Task: estimate the DFT (PBEsol) result for Cu6SbAsSe8 (Amm2) (+1.5% biaxial strain parallel to (001)).
Answer: density of states within about 0.4 eV of the Fermi level 0.400 states/eV per atom, energy relative to the unstrained cell 1.970 meV/atom and mean in-plane stress, positive in tension 0.970 GPa

Experimentally, unstrained Ag (Fm-3m) has a volume of 17.05 Å³/atom (293 K, diffraction).
Task: estimate the DFT (PBEsol) result for fcc Ag ([001] axis strained uniaxially by -2%).
Answer: volume 17 Å³/atom